Simulation summary

tetragonal HfZrC2 (P4/mmm); LDA; lattice parameter a 3.262 Å; cell parameter along the c axis 4.612 Å; volumetric mass density 9.937 g/cm³; mean nearest-neighbour (NN) spacing 2.306 Å; minimum first-shell coordination distance d_min of Hf 2.306 Å; distance from Hf to its farthest first-shell neighbor 2.307 Å
tetragonal Cr4MnFeB4 (P4/m), on the lattice of Mo4MnFeB4; r²SCAN; average DOS within approximately ±0.2 eV of the Fermi level 0.620 states/eV per atom; spin polarization near the Fermi level 39.81 %; largest atomic spin magnetic moment 2.868 μ_B
cubic tin telluride (Fm-3m), on the lattice of GeTe; PBEsol (remark: doubtful); average DOS within approximately ±0.2 eV of the Fermi level 0.099 states/eV per atom
cubic iron (Fm-3m); PBEsol; second-order elastic constant C44 261.6 GPa; vt (polycrystal) 4.487 km/s; Debye temperature ΘD from the average sound velocity 689.7 K [measured: Fe (Im-3m): transverse speed of sound 3.26 km/s (polycrystal); Fe (α, Im-3m): Debye temperature 467 K (bulk)]
hexagonal MnNiP (P-62m), +1.5% biaxial strain in the (0001) plane; LDA; mean atomic volume 10.8 Å^3/atom
orthorhombic MoNbO4 (Cmmm), at 4 GPa; PBE; mean atomic volume 11.4 Å^3/atom
Ru4Ge3Si (R3), +2% biaxial strain in the (0001) plane; r²SCAN; lattice parameter a 6.985 Å; cell parameter along the c axis 8.190 Å; volumetric mass density 9.359 g/cm³; mean nearest-neighbour (NN) spacing 2.424 Å; minimum first-shell coordination distance d_min of Ru 2.383 Å; distance from Ru to its farthest first-shell neighbor 3.025 Å
trigonal PbMg2SSe2 (P-3m1); r²SCAN; calculated VBM–CBM gap 1.39 eV
cubic ZrRh (Pm-3m); PBEsol; mean atomic volume 17.2 Å^3/atom [measured: volume 17.24 Å³/atom (diffraction)]
orthorhombic TaWCN (Pmm2); PBE; lattice parameter a 2.869 Å; b-axis length 2.952 Å; cell parameter along the c axis 5.094 Å; volumetric mass density 15.04 g/cm³; mean nearest-neighbour (NN) spacing 2.204 Å
rhombohedral Ta2NbW2C5 (R-3m), -1.5% biaxial strain in the (0001) plane; PET-MAD-S 1.6 (machine-learned potential); mean atomic volume 10.7 Å^3/atom
trigonal W2MoO9 (P-3m1), +1.6% uniaxial strain along [0001]; PBEsol; strain energy 1.926 meV atom⁻¹; uniaxial stress σ (positive in tension) 3.010 GPa
NiZnPCl, 2D slab; PBE; mean nearest-neighbour (NN) spacing 2.278 Å; thickness d from the bottommost to the topmost atom 3.154 Å; lattice parameter a 3.926 Å; mean distance d_avg of the 4 nearest atoms from the Ni site 2.336 Å
trigonal Pt4SSe4Te3 (P3m1), +1.5% biaxial strain in the (0001) plane; PBE (remark: doubtful: the average over energy may be far from the value at the Fermi level itself, and can even change the other way); average DOS within approximately ±0.4 eV of the Fermi level 0.310 states/eV per atom
trigonal Ga4TeSe2S (P3m1); PBE+D3(BJ); directional harmonic mean hole mass ⟨1/mh*⟩⁻¹ 0.244 m_0; G_VRH 19.13 GPa; polycrystalline Young's modulus (Hill) 47.67 GPa; second-order elastic constant C11 88.81 GPa; second-order elastic constant C12 22.40 GPa
monoclinic In2Ga3AlAs6 (Cm), +2% uniaxial strain along [100]; PBEsol; strain energy 3.162 meV atom⁻¹; uniaxial stress σ (positive in tension) 2.113 GPa
orthorhombic CaCeZr2O7 (Imma); MACE-MPA-0 (machine-learned potential); G_VRH 75.53 GPa; polycrystalline Young's modulus (Hill) 192.5 GPa; Poisson's ratio (Hill) 0.274; longitudinal sound speed in the polycrystalline material 6.857 km/s; vt (polycrystal) 3.825 km/s; Debye temperature ΘD from the average sound velocity 527.6 K
hexagonal sodium arsenide (P6_3/mmc); GW (G₀W₀@PBE); calculated VBM–CBM gap 0.66 eV
defect chalcopyrite cadmium gallium telluride; PBEsol; lattice parameter a 6.103 Å; cell parameter along the c axis 11.79 Å; volumetric mass density 5.763 g/cm³; mean nearest-neighbour (NN) spacing 2.659 Å; minimum first-shell coordination distance d_min of Cd 2.811 Å; distance from Cd to its farthest first-shell neighbor 2.811 Å [measured: a = 6.093, c = 11.81 Å (thiogallate), density 5.77 g/cm³ (defect chalcopyrite)]
half-Heusler DyPtBi, -0.5% biaxial strain in the (001) plane; PET-OMat-S (machine-learned potential); strain energy 0.593 meV atom⁻¹; mean in-plane stress (negative in compression) -0.748 GPa
trigonal InAlP2 (P3m1); r²SCAN; bulk elastic modulus 78 GPa
RuNbO4 (Cmmm); PBE; lattice parameter a 6.699 Å; b-axis length 6.737 Å; cell parameter along the c axis 3.046 Å; volumetric mass density 6.232 g/cm³; mean nearest-neighbour (NN) spacing 2.014 Å; minimum first-shell coordination distance d_min of O 2.006 Å
Cu3AsS4 (Pmn21), +0.75% biaxial strain in the (001) plane; vdW-DF2; calculated VBM–CBM gap 0.00 eV [measured: unstrained Cu3AsS4 (enargite, Pmn21): band gap 1.28 eV]
Sn5MgO6 (P4mm), +1.6% biaxial strain in the (001) plane, other dimensions held; PBE+D3(BJ); CBM effective mass 0.36 m_0